[PBE+D3(BJ)] Sb2S3 in C2/m: theoretical minimum vertical band gap = 0.858 eV [lab value: Sb2S3 (Pnma): smallest direct gap = 1.72 eV (single crystal, direct, optical absorption)]
[DFT (PBEsol)] tetragonal GeSiO4(001) slab in P-42_1m, tetragonal, 5.6 Å thick layer: theoretical minimum vertical band gap = 3.086 eV
[HSE06@PBE] CsO3Cl in Pmn21: theoretical minimum vertical band gap = 6.971 eV
[TPSS] orthorhombic RbO (rubidium oxide) in Immm, orthorhombic, (100) surface plane, 6.2 Å thick layer: theoretical minimum vertical band gap = 0.915 eV
[HSE06+D3(BJ)] rhombohedral Al2SeS in R3m, rhombohedral: theoretical minimum vertical band gap = 3.268 eV
[HSE06 hybrid DFT] anatase (TiO2), (110) surface plane, 12.0 Å thick layer: theoretical minimum vertical band gap = 3.815 eV [lab value: bulk TiO2 (anatase, I41/amd): smallest direct gap = 3.5 eV]
[HSE06@PBE] orthorhombic SnGeO4(100) slab in Cmmm, orthorhombic, 12.9 Å thick layer: theoretical minimum vertical band gap = 2.384 eV
[HSE06@PBE] CdHgS2, (11-20) film, about 8 Å thick ({110} on the underlying cubic axes): theoretical minimum vertical band gap = 1.923 eV
[PBE+D4] beta-cristobalite SiO2(110) slab in I-42d, tetragonal, 12.5 Å thick layer: theoretical minimum vertical band gap = 4.488 eV [lab value: bulk SiO2 (P42/mnm): optical gap = 8.75 eV (single crystal, 290 K, optical absorption threshold)]
[HSE06@PBE] Li2BiNbO6 in R-3, (11-20) surface, 10.3 Å film: theoretical minimum vertical band gap = 2.604 eV
[revPBE] wurtzite BN(11-20) slab, 6.4 Å thick layer: theoretical minimum vertical band gap = 4.053 eV [lab value: BN (hexagonal (h-BN), P63/mmc): smallest direct gap = 6.4 eV (film, 300 K, photocurrent spectroscopy)]
[HSE06@PBE] cubic LiF (lithium fluoride) in Fm-3m, cubic, (110) surface plane, 4.3 Å thick layer: theoretical minimum vertical band gap = 7.673 eV [lab value: bulk LiF (Fm-3m): band gap = 13.6 eV (direct)]
[PBE0@PBE] monoclinic Ga4SeS3 in Cm, monoclinic, atomically thin sheet, 3 monolayers: theoretical minimum vertical band gap = 3.185 eV
[HSE06@PBE] trigonal Ga2AlAs3 (gallium aluminum arsenide) in P3m1, trigonal, (11-20) surface plane, 8.1 Å thick layer: theoretical minimum vertical band gap = 1.942 eV
[HSE06 hybrid DFT] monoclinic Mg3ZnO4 (magnesium zinc oxide) in C2/m, monoclinic, (010) surface plane, 7.6 Å thick layer: theoretical minimum vertical band gap = 2.738 eV
[DFT (PBEsol)] rhombohedral Rb2O (rubidium oxide) in R-3m, rhombohedral, (11-20) surface plane, 10.7 Å thick layer: theoretical minimum vertical band gap = 0.404 eV
[HSE06@PBE] 2H-SnS2 in P-3m1, trigonal, atomically thin sheet, 3 monolayers: theoretical minimum vertical band gap = 2.538 eV [lab value: bulk SnS2 (CdI2 type, P-3m1): smallest direct gap = 2.88 eV (single crystal, forbidden direct transitions, optical absorption)]
[r2SCAN+D4] monoclinic Sb4SSe2Te3 in Cm, monoclinic: theoretical minimum vertical band gap = 0.253 eV
[HSE06 hybrid DFT] rhombohedral GeSb2Se4 in R3m, rhombohedral, atomically thin sheet, 1-layer: theoretical minimum vertical band gap = 0.628 eV
[LAK] rhombohedral ScSbSeTe2 in R3m, rhombohedral, atomically thin sheet, 2 monolayers: theoretical minimum vertical band gap = 0.543 eV
[HSE06@PBE] alpha-quartz GeO2(0001) slab, 7.5 Å thick layer: theoretical minimum vertical band gap = 4.801 eV [lab value: bulk GeO2 (hexagonal, quartz type, P3121): band gap = 6.6 eV]
[HSE06@PBE] alpha-PbF2(010) slab in Pnma, orthorhombic, 7.7 Å thick layer: theoretical minimum vertical band gap = 5.713 eV [lab value: bulk PbF2 (Fm-3m): band gap = 5.84 eV (298 K, reflectance)]
[HSE06@PBE] monoclinic Bi2Sb2SeTe5 in C2/m, monoclinic, atomically thin sheet, 1-layer: theoretical minimum vertical band gap = 1.364 eV
[vdW-DF-cx] monoclinic Sc2BiSbSe4Te2 in Cm, monoclinic: theoretical minimum vertical band gap = 0.393 eV
[r2SCAN meta-GGA] monoclinic AgAlSSe(010) slab in Cc, monoclinic, 12.2 Å thick layer: theoretical minimum vertical band gap = 2.252 eV
[RPBE] monoclinic HfO2 in P21/c, (010) surface, 7.7 Å film: theoretical minimum vertical band gap = 2.222 eV [lab value: bulk HfO2 (monoclinic, P21/c): smallest direct gap = 5.61 eV (powder, 300 K, diffuse reflectance)]
[HSE06@PBE] rock-salt YN(001) slab in Fm-3m, cubic, 9.8 Å thick layer: theoretical minimum vertical band gap = 1.404 eV [lab value: bulk YN (Fm-3m): smallest direct gap = 1.45 eV (powder, optical absorption edge)]
[HSE06 hybrid DFT] hexagonal diamond Si in P63/mmc: theoretical minimum vertical band gap = 1.653 eV [lab value: Si (Fd-3m): smallest direct gap = 3.4 eV (300 K)]
[r2SCAN meta-GGA] ferroelectric NaNO2(110) slab, 12.1 Å thick layer: theoretical minimum vertical band gap = 2.858 eV [lab value: bulk NaNO2 (Imm2): optical gap = 3.22 eV (77 K, optical absorption onset)]
[PBE0@PBE] rhombohedral InGaSSe in R3m, rhombohedral: theoretical minimum vertical band gap = 1.614 eV
[HSE03] trigonal BaAlSiH in P3m1, trigonal: theoretical minimum vertical band gap = 1.584 eV
[DFT (PBEsol)] monoclinic ZrTiO4 (zirconium titanium oxide) in P2/c, monoclinic, (001) surface plane, 7.6 Å thick layer: theoretical minimum vertical band gap = 2.478 eV [lab value: bulk ZrTiO4 (alloy, Pbcn): band gap = 3.65 eV (diffuse reflectance at room temperature)]